Calculated properties

Within MACE-MPA-0 (machine-learned potential), Lu$_2$YLaO$_6$ (P4/mmm, No. 123) (remark: without LO-TO splitting) is found to have a highest Γ-point phonon frequency of 787 cm^-1.

A freestanding sheet of NbSSe was studied in PBE (remark: without LO-TO splitting), where its highest Γ-point phonon frequency equals 361 cm^-1.

Within PBE, AgBS$_2$ (I$\bar{4}$2d, No. 122) (remark: without LO-TO splitting) is found to have a highest Γ-point phonon frequency of 625 cm^-1.

Within r2SCAN+D3(BJ)-ATM, K2TaBiO6 (Fm-3m) (remark: without LO-TO splitting) is found to have a highest Γ-point phonon frequency of 848 cm^-1.

Within SevenNet-l3i5 (machine-learned potential), GeSnO4 (Cmmm) (+3% uniaxial strain along [010], other dimensions held) (remark: without LO-TO splitting) is found to have a highest Γ-point phonon frequency of 716 cm^-1.

corundum-type In$_2$O$_3$ (R$\bar{3}$c, No. 167) (shear strain of +4.5% between the [1$\bar{1}$00] and [0001] directions) was studied in PBEsol (remark: without LO-TO splitting), where its highest Γ-point phonon frequency equals 597 cm^-1. When In2O3 (R-3c) is measured, the highest zone-centre phonon is 590 cm⁻¹ (the highest Raman-active mode, of Eg symmetry, at room temperature, by Raman scattering, on a powder).

ScHO$_2$ (Cmc2$_1$, No. 36) was studied in CHGNet 0.3.0+D3(BJ) (machine-learned potential) (remark: without LO-TO splitting), where its highest Γ-point phonon frequency equals 2967 cm^-1.

Within PBE+D3(BJ), alpha-PbO (P4/nmm, No. 129) (remark: without LO-TO splitting) is found to have a highest Γ-point phonon frequency of 399 cm^-1.

Within PBE, Al$_2$NP (P3m1, No. 156) (remark: without LO-TO splitting) is found to have a highest Γ-point phonon frequency of 628 cm^-1.

Within PBEsol, NiNbSi (F$\bar{4}$3m, No. 216) (remark: without LO-TO splitting) is found to have a highest Γ-point phonon frequency of 305 cm^-1.

ε-Fe was studied in PBE (remark: without LO-TO splitting), where its highest Γ-point phonon frequency equals 326 cm^-1.

PbSrAsI (Pmm2, No. 25) was studied in PBE+D3(BJ) (remark: without LO-TO splitting), where its highest Γ-point phonon frequency equals 178 cm^-1.

Pt3Ni3Ge2Si (Pm) was studied in PET-OMat-S (machine-learned potential) (remark: without LO-TO splitting), where its highest Γ-point phonon frequency equals 407 cm^-1.

Within PBEsol, Hg$_2$SeTe (P$\bar{4}$m2, No. 115) (remark: without LO-TO splitting) is found to have a highest Γ-point phonon frequency of 151 cm^-1.

TaMg$_2$Sb$_3$O$_{12}$ (Cmm2, No. 35) was studied in PBEsol (remark: without LO-TO splitting), where its highest Γ-point phonon frequency equals 831 cm^-1.

Within PET-OMat-S+D3(BJ) (machine-learned potential), ZnSiN2 (R3m) (+2.4% biaxial strain in the (0001) plane) (remark: without LO-TO splitting) is found to have a highest Γ-point phonon frequency of 977 cm^-1.

Within PBE, rutile GeO$_2$ (+0.8% (001) biaxial strain) (remark: without LO-TO splitting) is found to have a highest Γ-point phonon frequency of 773 cm^-1. In experiments on unstrained GeO2 (rutile-type, P42/mnm), the highest zone-centre phonon is 873 cm⁻¹ (300 K, micro-Raman spectroscopy).

AlV (P$\bar{6}$m2, No. 187) was studied in PBEsol (remark: without LO-TO splitting), where its highest Γ-point phonon frequency equals 369 cm^-1.

Within PBEsol, Al$_2$Cu (I4/mmm, No. 139) (remark: without LO-TO splitting) is found to have a highest Γ-point phonon frequency of 278 cm^-1.

A freestanding sheet of Sn$_2$STe (strained +2% along both in-plane axes) was studied in PET-OMat-S (machine-learned potential) (remark: without LO-TO splitting), where its highest Γ-point phonon frequency equals 271 cm^-1.

MgPb (Pmma) was studied in PBEsol (remark: without LO-TO splitting), where its highest Γ-point phonon frequency equals 168 cm^-1.

Within GFN1-xTB (tight binding), Ga$_2$Al$_3$As$_4$Bi (R3m, No. 160) (remark: without LO-TO splitting) is found to have a highest Γ-point phonon frequency of 318 cm^-1.

Within MACE-MPA-0 (machine-learned potential), BiNaO$_2$ (P2$_1$/m, No. 11) (remark: without LO-TO splitting) is found to have a highest Γ-point phonon frequency of 512 cm^-1.

TiZr$_2$HfO$_8$ (I$\bar{4}$2m, No. 121) was studied in PBEsol (remark: without LO-TO splitting), where its highest Γ-point phonon frequency equals 733 cm^-1.